First-principles data

compound  space group  functional  volume [Å³/atom]  experiment
1T-vanadium(IV) selenide  #164  r2SCAN+rVV10  21  -
Na4Cu2TiSnO8  P-1  r2SCAN+U  11  -
BaLi2GeTe4  #121  r2SCAN+rVV10  32  -
copper molybdenum oxide Cu2MoO4  #88  r2SCAN+U  18  -
ditin trioxide (Sn2O3)  #148  HSE06+D3  16  -
Fr2Si4O9  C2/m  r²SCAN  18  -
SnZr2Ba4TeO12  #146  r²SCAN  15  -
indium iridium sulfide InIr3S6  #141  r2SCAN+rVV10  20  -
magnesium tungsten oxide MgW2O6  #136  r²SCAN  11  -
chromium niobium vanadium oxide CrNbVO6  #149  r2SCANh  10  -
intermetallic FeBe4Al  #216  LDA  8  -
SeOF2  Pca21  r2SCAN+D4  16  volume 16.44 Å³/atom (diffraction)
CuHg  Pm-3m  r2SCAN+rVV10  16  -
CaLaCrO4F3  Cc  r²SCAN  14  -
PtZn4  Im-3m  r²SCAN  19  -
chromium titanium vanadium oxide CrTi2V2O8  #7  r2SCAN+U  10  -
Sb2O3  Iba2  LDA  15  Sb2O3 (Fd-3m): volume 17.34 Å³/atom (diffraction)
intermetallic BaSr3Zn4Sn19  #146  r2SCAN+rVV10  31  -
sodium scandium sulfide NaSc3S4  #65  r2SCAN+rVV10  18  -
vanadium molybdenum nitride V3MoN4  #194  r²SCAN  9  -
zinc beryllium selenide ZnBe4Se5  #119  r²SCAN  18  -
Al5CoTe3O18  #102  r²SCAN  10  -
iron cobalt aluminum silicide FeCo3AlSi  #156  r²SCAN  11  -
Sr5P3H  #193  r2SCAN+rVV10  26  -